- orthorhombic tridymite (SiO2) (C2221), -1% equibiaxial strain in (001): HSE06@PBE calculated direct band gap 7.471 eV; vs experimental value: unstrained SiO2 (P42/mnm): optical gap = 8.75 eV (single crystal, 290 K, optical absorption threshold)
- H2SiMoO6 (R-3): HSE06 hybrid DFT calculated direct band gap 2.760 eV
- NaBiSSe (I41md), -0.5% biaxial strain in the (110) plane: HSE06@PBE calculated direct band gap 1.172 eV
- ScAl3N4 (Pm-3m), at 12 GPa: WC calculated direct band gap 1.920 eV
- Al3Ta3N8 (P-6), at a pressure of 5 GPa: HSE06@PBE calculated direct band gap 3.067 eV
- As2O3 (Pccn): HSE03 calculated direct band gap 3.775 eV; vs experimental value: As2O3 (monoclinic, P21/c): band gap = 4.0 eV
- paraelectric LiNbO3 (R-3c), at 16 GPa: PW91 calculated direct band gap 2.861 eV; vs experimental value: LiNbO3 (R3c) at ambient pressure: smallest direct gap = 4.12 eV (optical absorption)
- HfTiO4 (I-4m2), +2.25% [110]/[001] shear strain: HSEsol (remark: doubtful: the cells may differ in a second way, such as a distortion that only some of them made, so their differences needn't come from the stated change) calculated direct band gap 4.325 eV